First-principles data

In the lab, SiS2 (I-42d) at ambient pressure shows a volume of 21.34 Å³/atom (diffraction). Calculations on SiS2 (P3221) (at 3 GPa) with DFT (PBEsol) yield an average volume per atom of 19.5 Å³ per atom.
With DFT-LDA, we obtain for cubic Au3TaSe4 (P-43m, no. 215) an average volume per atom of 26.4 Å³ per atom.
In the lab, unstrained SiC (P3m1) shows a volume of 10.34 Å³/atom (diffraction). Calculations on 33R-silicon carbide (R3m, no. 160) (-0.5% biaxial strain in the (11-20) plane) with DFT (PBEsol) yield an average volume per atom of 10.3 Å³ per atom.
With MS2, we obtain for cubic AuMgCuZn (F-43m, no. 216) an average volume per atom of 14.8 Å³ per atom.
Calculations on tetragonal Ni2AuGa (P4/mmm, no. 123) with DFT (PBEsol) yield an average volume per atom of 12.8 Å³ per atom.
With r2SCAN meta-GGA, we obtain for monoclinic SrBiBS4 (C2/m, no. 12) an average volume per atom of 23.8 Å³ per atom.
With r²SCANh, we obtain for trigonal Hg3Be3Se4Te2 (P3m1, no. 156) an average volume per atom of 24.7 Å³ per atom.
With r²SCAN+rVV10, we obtain for cubic antiperovskite copper palladium nitride an average volume per atom of 11.2 Å³ per atom.
With PET-MAD-S 1.6 (machine-learned potential), we obtain for tetragonal SrHgIn2Ge (I4mm, no. 107) an average volume per atom of 26.2 Å³ per atom.
As measured, Co2Al5 (P63/mmc) has a volume of 13.67 Å³/atom (diffraction). Calculations on Co2Al5 (C2/m) with r²SCAN+rVV10 yield an average volume per atom of 12.9 Å³ per atom.
Calculations on rhombohedral GeBiSe3 (R-3, no. 148) with r²SCAN+D3(BJ) yield an average volume per atom of 27.8 Å³ per atom.
Calculations on tetragonal CsKRb2Li4Te4 (I4mm, no. 107) with DFT (PBEsol) yield an average volume per atom of 31.5 Å³ per atom.